DFT results

non-SCC DFTB (tight binding) predicts that 2H-silicon carbide [P6₃mc] (wurtzite input cell) has a volume per atom of 11 Å3/atom. When it is measured, the volume is 10.34 Å³/atom (diffraction).
PBEsol gives rock-salt VN [Fm-3m] (remark: doubtful) a single-crystal elastic constant C11 of 693.1 GPa. In the lab, VN (Fm-3m) shows a C11 of 533 GPa (film, line-focus acoustic microscopy).
r2SCAN+D3(BJ) gives MgInAlO4 [Imma] (-2.25% biaxial strain in the (001) plane) a hole conductivity effective mass (directional harmonic mean) of 1.535 m₀.
GFN1-xTB (tight binding) gives ordered Ge₀.₂₅Si₀.₇₅ [P3m1] a lowest zone-centre optic mode frequency (negative when imaginary) of 76.71 1/cm.